Computed values

| formula | symmetry | method | atomic volume [Å^3/atom] | expt. |
|---|---|---|---|---|
| Ni3S4 | Fd-3m | LAK | 16 | volume = 15.10 Å³/atom (diffraction) |
| B2 HfCo | - | MACE-MPA-0 (a learned potential that was trained on PBE), at its own relaxed structure and not DFT's | 16 | volume = 15.84 Å³/atom (diffraction) |
| orthorhombic Cs2ZnGe3Te8 | P212121, No. 19 | MS2 | 37 | volume = 35.86 Å³/atom (293 K, diffraction) |
| orthorhombic KNb3O8 | Cmcm, No. 63 | vdW-DF2 | 16 | volume = 14.91 Å³/atom (diffraction) |